First-principles data

A neutral Zn vacancy in ZnAl2Se4 (I-4) (35-atom cell) was studied in PBEsol, where its computed widest gap in the density of states around EF equals 2.172 eV and its computed electronic gap between occupied and empty levels equals 0.000 eV. In the lab, undoped ZnAl2Se4 (I-4) shows a band gap of 3.52 eV (13 K, optical energy gap).

A 2D sheet of 2H-molybdenum ditelluride (P6_3/mmc, No. 194) (2 monolayers) was studied in rev-vdW-DF2, where its electron affinity (EA) equals 4.1 eV. Measurements on MoTe2 (P63/mmc) find an electron affinity of 4.14 eV (film, 5.6 nm, UPS valence edge combined with the Tauc gap).

Within MEAM (force field), the MnFeCo(11-20) surface (P3m1, No. 156) (6.1 Å thick film) is found to have a surface formation energy of 2.0 J/m2.

A neutral Zn vacancy (site 1 of 2) in CdZn2O3 (P63mc) (48-atom cell) was studied in PBEsol (remark: doubtful: the moment doesn't fit the electron count, so bands are partly filled on this k-mesh), where its net spin magnetisation per cell equals 1.536 Bohr magnetons and its maximum spin magnetic moment on a single atom equals 0.261 Bohr magnetons.

IrPtGe2 (Pmc2_1, No. 26) was studied in PBE, where its electronic density of states near the Fermi level (within about 0.2 eV) equals 0.164 states/eV per atom.

Within SevenNet-0 (machine-learned potential), ZrReSi (P-62m) is found to have a V/N of 16 A^3/atom.

The (0001) surface of Ti2O3 (R-3c) (4.6 Å film) was studied in r2SCAN, where its WF equals 3.1 eV. In experiments on Ti2O3 (R-3c), the work function is 3.9 eV (single crystal, (10-12) face, UHV cleaved).

Within PBE, the MnPtAs(110) surface (F-43m, No. 216) (8.4 Å thick film) is found to have a total magnetic moment per atom of 1.3 μB per atom.